DFT results

Crystal	Space group	System	Functional	Volume per atom [Å³ per atom]	measured
V-Au compound V8Au	I4/mmm	+1% [001] uniaxial strain	MACE-MPA-0 (machine-learned potential)	13.9	-
TiTaSi3C5	Cm	+1% [001] uniaxial strain	PET-OMAD-S (machine-learned potential)	11.7	-
yttrium oxychloride (YOCl)	Pmmn	-	r²SCAN+D3(BJ)	21.6	YOCl (P4/nmm): volume = 16.75 Å³/atom (diffraction)
La-Y-Al compound LaYAl2	P4/mmm	-	PET-OMat-S (machine-learned potential)	25.4	-